Crystal & Symmetry & System & lab value & Functional & Remark & Result \\
\hline
alpha-cesium chloride & - & -1.5% (001) biaxial strain & unstrained CsCl (Pm-3m): volume 35.04 Å³/atom (diffraction) & AM05 & - & average volume per atom 34.3 Å³ per atom \\
Rb4TiPtBr12 & P-3m1 & - & - & HSE06 & - & computed smallest direct gap 2.425 eV \\
TiTa4NbC6 & Cm & - & - & PET-OMAD-S (machine-learned potential) & - & Voigt–Reuss–Hill shear modulus 156.7 GPa; aggregate Young's modulus Y (VRH) 398.2 GPa; Poisson's ratio (Hill) 0.270; polycrystalline P-wave velocity 6.441 km/s; v_t (polycrystal) 3.613 km/s; Debye temperature (elastic) 541.6 K \\
IrCo3GeSi3 & R3 & external pressure of 10 GPa & - & PBEsol & - & lowest zone-centre optic mode frequency (negative when imaginary) 153.4 cm⁻¹ \\
GeSSe & - & free-standing 2D crystal & - & vdW-DF-C09 & doubtful & EA 5.59 eV \\
C54 titanium disilicide & - & external pressure of 4.5 GPa & TiSi2 (Fddd) at ambient pressure: volume 14.14 Å³/atom (diffraction) & SevenNet-l3i5 (machine-learned potential) & - & average volume per atom 13.8 Å³ per atom \\
hcp silver & P63/mmc & +2.4% (10-10) biaxial strain & - & optB88-vdW & - & lowest zone-centre optic mode frequency (negative when imaginary) 45.98 cm⁻¹ \\
HfZrS2Se2 & P3m1 & +1.2% biaxial strain in the (0001) plane & - & PET-MAD-S 1.6+D3(BJ) (machine-learned potential) & - & average volume per atom 24.2 Å³ per atom \\
BaMgF2Br2 & Cm & in the BaMgF2Cl2 lattice & - & PBE0@PBE & - & computed E_g 6.07 eV \\
In2AlP3 & P-3m1 & - & - & PBE & - & DOS near E_F (about ±0.2 eV) 0.480 states/eV per atom \\
ThZn4C4 & I4/m & - & - & r2SCAN & doubtful: the cell is unstable against strain in DFT & c11 159.0 GPa; c12 130.6 GPa; c13 112.1 GPa; c33 239.8 GPa; c44 6.54 GPa \\
Ba2SrTi3O9 & Cmmm & - & - & r2SCAN & - & computed E_g 2.20 eV \\
purple gold (AuAl2) & - & external pressure of 5 GPa & AuAl2 (Fm-3m) at ambient pressure: band gap 0 eV (a metal, no gap) & PBEsol & - & computed E_g 0.00 eV \\
CuBiTe2 & Pnma & - & - & MACE-MPA-0 (machine-learned potential) & - & average volume per atom 30.6 Å³ per atom \\
silica & Cmcm & +0.5% (100) biaxial strain & - & PBEsol & - & E(ε) − E(0) 0.254 meV atom⁻¹; average in-plane stress (σ_xx + σ_yy)/2 (tensile > 0) 0.265 GPa \\
iron diantimonide & Pnnm & Pnnm starting model & volume 20.94 Å³/atom (diffraction) & rVV10 & - & average volume per atom 20.8 Å³ per atom \\
magnesium hafnate & I4/mcm & - & - & PBE & - & average volume per atom 12.4 Å³ per atom \\
Mg2CuGeO4 & Cm & uniaxially strained by +1.5% along [001] & - & LDA & - & DOS near E_F (about ±0.2 eV) 0.341 states/eV per atom \\
lanthanum lutetium oxide & P3m1 & -2% (0001) biaxial strain & unstrained LaLuO3 (perovskite, Pnma): optical gap 5.6 eV & HSE06@PBE & - & computed E_g 6.03 eV \\
ordered GaTe0.5Se0.5 & R3m & external pressure of 8 GPa & - & revPBE+D3(BJ) & without LO-TO splitting & ω_max(Γ) 331 cm⁻¹ \\
ordered Sc0.8In0.2N & R-3m & -1.6% (0001) biaxial strain & - & SevenNet-0 (machine-learned potential) & - & average volume per atom 11.5 Å³ per atom \\
BiSb3Se6 & - & sheet & - & r2SCAN & - & EA 4.80 eV \\
sodium hexafluoroscandate & Fm-3m & in the Na3AlF6 lattice & - & HSEsol & - & computed smallest direct gap 8.378 eV \\
TiNbSiGe & Pmm2 & +2% (001) biaxial strain & - & PBE & - & average volume per atom 16.5 Å³ per atom \\
CoPdSi2 & P21 & uniaxially strained by +2.4% along [100] & - & PBEsol & - & largest Co–ligand distance in the first coordination shell 2.895 Å; average transverse strain -0.886 % \\
barium magnesium fluoride & R-3m & - & BaMgF4 (Cmc21): optical gap 9.5 eV (absorption onset from transmission and excitation spectra) & r²SCAN0 & - & computed E_g 8.63 eV \\
Y2MnAlO6 & R-3 & in the La2MnAlO6 lattice & - & PBE & - & DOS near E_F (about ±0.2 eV) 0.420 states/eV per atom; spin polarization P close to the Fermi level 100 %; largest on-site spin moment 3.640 μ_B \\
Ca2In & Pnma & -1% (001) biaxial strain & - & PET-OMAD-S (machine-learned potential) & - & E(ε) − E(0) 1.211 meV atom⁻¹; average in-plane stress (σ_xx + σ_yy)/2 (tensile > 0) -0.644 GPa \\
t-zirconium dioxide & - & ε_biax = +3.6% in the (001) plane, all other strains zero & - & PBE & - & E(ε) − E(0) 46.09 meV atom⁻¹; average in-plane stress (σ_xx + σ_yy)/2 (tensile > 0) 16.93 GPa \\
AlInAs2 & P-3m1 & at 3 GPa & - & LDA & - & DOS near E_F (about ±0.2 eV) 0.454 states/eV per atom \\
YSc2N3 & Cmcm & uniaxially strained by -1.5% along [010] & - & r2SCAN & - & hole conductivity effective mass (directional harmonic mean) 0.363 m₀; E(ε) − E(0) 0.841 meV atom⁻¹; axial stress under uniaxial loading (tensile positive) -1.163 GPa \\
magnesium oxide & Fm-3m & - & - & GLLB-SC & - & electron effective mass m* 0.41 m₀ \\